At the rVV10 level, Br2Cl4InTl in P1, #1 shows a mean atomic volume of 29 Å³ per atom.
According to hybrid DFT (HSE06), NbPSe in Immm, #71 has a computed VBM–CBM gap of 0.0 eV.
According to SOGGA, CoPW in P-62m, #189 has a density of states N(E) averaged over approximately EF ± 0.2 eV of 0.662 states/eV per atom.
According to r2SCAN+D3(BJ), Ga2Se2Te in Cm, #8 has a ΔHf of -0.5 eV/atom.
Measurements on O2Zr (monoclinic, P21/c) at ambient pressure find a smallest direct gap of 5.3 eV (electron energy loss spectroscopy). According to hybrid DFT (HSE06), baddeleyite (O2Zr) (under 10 GPa) has a computed direct band gap of 5.826 eV.
At the DFT (PBEsol) level, LuO2 in C2/m, #12 (remark: without LO-TO splitting) shows a top zone-centre optical mode of 895 cm⁻¹.
At the rVV10 level, AlBN2 in Pm, #6 (-1% uniaxial deformation along [100]) shows a computed VBM–CBM gap of 1.6 eV.
At the PET-OMat-S (machine-learned potential) level, CaO3Sr2 in P-3m1, #164 ((0001) biaxial strain, ε∥ = +1%, ε⊥ = 0) shows a lowest ω_opt(Γ) (< 0 if imaginary) of 90.43 cm⁻¹.
In the lab, Se2Ti (P-3m1) shows a volume of 21.60 Å³/atom (diffraction). According to SCAN+rVV10, Se2Ti in P63mc, #186 has a mean atomic volume of 22 Å³ per atom.
Experimentally, MoTe2 (P63/mmc) at ambient pressure has a volume of 24.96 Å³/atom (diffraction). At the rev-vdW-DF2 level, 2H-MoTe2 (under 3 GPa) shows a mean atomic volume of 24 Å³ per atom.
At the vdW-DF3-opt1 level, SeZr in P4/nmm, #129 shows a density of states N(E) averaged over approximately EF ± 0.4 eV of 0.609 states/eV per atom.
At the hybrid DFT (HSE06) level, Heusler MnNi2Sb (remark: without LO-TO splitting) shows a top zone-centre optical mode of 203 cm⁻¹.
At the MACE-MPA-0 (machine-learned potential) level, CuMo3Ti4 in Pmmm, #47 shows a bulk modulus K of 133 GPa.
According to TM, BeTe4Zn3 in P-43m, #215 (+1.5% isotropic strain within the (001) plane) has a strain energy per atom of 3.027 meV/atom and an average in-plane normal stress (+ tensile, − compressive) of 0.987 GPa.
According to DFT (r2SCAN), RhScTe in F-43m, #216 has a ΔHf of -1.2 eV/atom.
At the DFT (r2SCAN) level, CTa2 in P-31m, #162 shows a density of states N(E) averaged over approximately EF ± 0.2 eV of 0.328 states/eV per atom.
According to DFT (r2SCAN), LaNb2Ru3 in P4/mmm, #123 has a mean atomic volume of 18 Å³ per atom.
At the DFT (PBEsol) level, Cu4OS3 in I-42m, #121 (under 5 GPa) shows a mean atomic volume of 15 Å³ per atom.
In the lab, InNb3 (Pm-3n) shows a volume of 18.64 Å³/atom (diffraction). At the PET-OMat-S (machine-learned potential) level, InNb3 in Cmmm, #65 shows a mean atomic volume of 19 Å³ per atom.
At the DFT (r2SCAN) level, Ba6SSe3Te2 in C2/m shows a unit-cell edge length a of 20.82 angstrom, a length of lattice vector b of 4.769 angstrom, a lattice parameter c of 9.569 angstrom, a crystallographic density Dx of 4.843 g/cm3, an average distance from each atom to its closest neighbor of 3.320 angstrom and a β (conventional cell) of 103.3 deg.
According to DFT (LDA), ordered Hf0.75Zr0.25H2 in I4/mmm, #139 has a ΔHf of -0.7 eV/atom.
At the rMS-RPBEl level, Br2FrK2ORb in I4mm, #107 shows a ΔHf of -1.4 eV/atom.
According to hybrid DFT (HSE06), As2BaLi4 in R-3m, #166 has a computed VBM–CBM gap of 1.2 eV.
At the optB88-vdW level, TiRh7 in Fm-3m (+3% biaxial strain in the (001) plane) shows a mean atomic volume of 15 Å³ per atom.